DFT results

Q: What does DFT (PBEsol) give for Ga4Pb (space group I4/m)?
A: The volume is 20.4 Å³ per atom.

In experiments on MgV2O4 (Fd-3m), the ordered moment is 0.47 μB (for V, the component along c, at a low temperature, by neutron diffraction, on a single crystal).
Q: What does MS-B86bl give for cubic spinel MgV2O4 (-1.6% axial strain in the [001] direction) (remark: not the ground state)?
A: The density of states within about 0.4 eV of the Fermi level is 0.472 states/eV per atom, the spin polarisation near the Fermi level is 99.44 % and the largest spin moment on one atom is 1.862 μB.

Q: What does SCAN+rVV10 give for NiGaSb (space group R-3m)?
A: The volume is 17.5 Å³ per atom.

Task: estimate the HSE06 hybrid DFT result for Ag2ZnPbS4 (space group I-4).
Answer: theoretical smallest direct gap 0.805 eV and hole mass (harmonic mean over directions) 0.315 m_e

Q: What does r2SCAN meta-GGA give for BaInGe (space group P3m1)?
A: The formation energy is -0.61 eV per atom.

Task: estimate the DFT (PBEsol) result for Si2S3O (space group C2) (+3% biaxial strain in (010), no Poisson relaxation).
Answer: energy relative to the unstrained cell 9.365 meV/atom and mean in-plane stress, positive in tension 2.335 GPa

Task: estimate the MACE-MPA-0 (machine-learned potential) result for MoCuNi2 (space group Pmm2).
Answer: lowest optical phonon at the zone centre (negative if imaginary) 74.22 cm⁻¹

Q: What does WC give for SnGeSiO6 (space group P312)?
A: The electron effective mass is 0.26 electron masses.